TaVN2 in Pmm2 by LAK -> volume 10.0 Å³/atom
wurtzite boron nitride, ε_biax = +1% in the (10-10) plane by PET-OMat-S (machine-learned potential) -> volume 6.1 Å³/atom [expt.: unstrained BN (F-43m): volume = 5.91 Å³/atom (diffraction)]
HfTi5O6 in P-6 by DFT-PBEsol -> volume 10.5 Å³/atom
Cs2TaNbO6 in Fm-3m, external pressure of 2.5 GPa by PET-OMAD-S (machine-learned potential) -> volume 13.5 Å³/atom
ordered Zr0.75Ti0.25N in P4/mmm by DFT (LDA) -> volume 11.0 Å³/atom
alpha-germanium telluride in R3m by PET-OMat-S (machine-learned potential) -> volume 28.3 Å³/atom [expt.: GeTe (Fm-3m): volume = 27.16 Å³/atom (diffraction)]
BaZrO3 in I4/mcm by DFT-PBEsol -> volume 14.6 Å³/atom [expt.: BaZrO3 (Pm-3m): volume = 14.73 Å³/atom (diffraction)]
CsAgO in I4/mmm, external pressure of 2 GPa by PBE+D3(BJ) -> volume 25.0 Å³/atom [expt.: CsAgO (I4/mmm) at ambient pressure: volume = 26.96 Å³/atom (diffraction)]
MgAl in P2/m, uniaxial strain ∥ [001]: -0.5% by DFT (LDA) -> volume 18.9 Å³/atom
BaCdAsF in P4/nmm by DFT-PBEsol -> volume 22.6 Å³/atom
Co5Pd3 in P-6m2, uniaxial strain ∥ [0001]: -0.5% by DFT-PBE -> volume 12.7 Å³/atom
FeNiB2 in I-4m2 by DFT-PBE -> volume 8.0 Å³/atom
Cd5HgTe6 in C2/m by PET-MAD-S 1.6 (machine-learned potential) -> volume 29.6 Å³/atom
VZr2N3 in P-3m1 by DFT-PBEsol (remark: doubtful) -> volume 10.7 Å³/atom
2H-tungsten diselenide by r²SCAN+rVV10 -> volume 20.7 Å³/atom [expt.: volume = 20.15 Å³/atom (diffraction)]
Ga2Al2SbPAs2 in Aem2, ε_biax = -1.5% in the (010) plane by GFN1-xTB (tight binding) -> volume 23.1 Å³/atom